| formula | symmetry | case | functional | calculated band gap [eV] | measured |
|---|---|---|---|---|---|
| C4H6N2Te4 | P-1 | at 1 GPa | HSE06+D3 | 1.32 | - |
| orthorhombic MgCdSTe | #38 | - | MS-B86bl | 0.00 | - |
| rhombohedral CdSc2SnO6 | #146 | in the unit cell of MgSc2SnO6 | DD-RSH-CAM | 5.68 | - |
| cubic Rb3TaTe4 | #217 | (001)-plane biaxial strain: +3.6%, cell clamped out of plane | DD-PBE0 | 2.64 | - |
| monoclinic C2H5O3Re | #14 | at p = 1.5 GPa | B1WC | 4.96 | - |
| D03 Ni3Sn | - | at p = 16 GPa | HSE06 | 0.00 | Ni3Sn (P63/mmc) at ambient pressure: band gap 0 eV (metallic, no gap) |
| orthorhombic Ru2AgCu3 | #38 | -1.5% uniaxial strain parallel to [001] | AM05 | 0.00 | - |
| tetragonal La4Al2O | #139 | - | HISS | 0.00 | - |
| tetragonal SrCaZr2O6 | #123 | - | DD-PBE0 | 5.28 | - |
| TiTeSe2 | Pm | +3.6% uniaxial strain along [100] | HSE12s | 0.00 | - |
| orthorhombic Cd4MgHgSe4Te2 | #25 | at p = 1.5 GPa | r2SCAN0+SOC | 1.92 | - |
| monoclinic K4TlInCl6 | #12 | - | HSE06 | 4.27 | - |
| orthorhombic Bi3NbO7 | #20 | (010)-plane biaxial strain: +2.4%, cell clamped out of plane | DD-RSH-CAM | 3.41 | - |
| hexagonal AsF3 | #194 | - | HSE03 | 4.09 | - |
| trigonal Ti3IrCo2 | #164 | under uniaxial strain of +3% in the [1-100] direction, other dimensions fixed | PBEsol | 0.00 | - |
| orthorhombic Ta4CoCu3Al4 | #38 | - | optB88-vdW | 0.00 | - |
| ferroelectric LiTaO3 | - | +2% uniaxial strain parallel to [1-100] | HSE06 | 5.23 | unstrained LiTaO3 (R3c): band gap 4.7 eV |
| Ce2O2Cl5 | Cmmm | -0.75% biaxial strain in the (010) plane | HSE06 | 0.00 | - |
| orthorhombic Co4VGe | #26 | - | WC | 0.00 | - |
| IrRuO3 | Pm-3m | - | r²SCAN | 0.00 | - |
| tetragonal Cs3CrO8 | #121 | - | RS-DDH | 5.23 | - |
| trigonal CsRbMgCrH6 | #156 | ↑↓↑↓ spin stacking of (10-11) planes | HSE06 | 2.19 | - |
| tetragonal CsTl2NbSe4 | #121 | - | HSE06 | 3.00 | - |
| CaIn2Bi | P4/mmm | - | sX-LDA | 0.00 | - |
| kesterite-type Cu2ZnSnSe4 | - | -3% uniaxial strain parallel to [100] | r2SCAN0 | 1.55 | unstrained Cu2ZnSnSe4 (I-4): band gap 1.0 eV |
| triclinic ZnIn3AsSe4 | #1 | - | HSE06 | 1.69 | - |
| CaSnO3 | R-3 | -3% biaxial strain in the (0001) plane | HSE06 | 5.19 | unstrained CaSnO3 (R-3): band gap 4.4 eV (powder, optical absorption) |
| L10 VRh | - | - | r2SCAN+SOC | 0.00 | - |
| trigonal LaInGeN2O2 | #156 | - | HSE06 | 1.90 | - |
| monoclinic PdNb2S6 | #12 | under uniaxial strain of +2% in the [010] direction, other dimensions fixed | rVV10 | 0.00 | - |
| tetragonal BaSrTi2O6 | #99 | (001)-plane biaxial strain: +1.6%, cell clamped out of plane | PBEsol | 1.77 | Ba0.5Sr0.5TiO3 (alloy, Pm-3m): optical gap 3.2 eV (film, spin-coated at 8000 rpm on Si, annealed at 850 C, Tauc plot from reflectance) |
| monoclinic Cu4Cd2Ge2SeSTe6 | #8 | (001)-plane biaxial strain: -1.5% | PBEsol | 0.00 | - |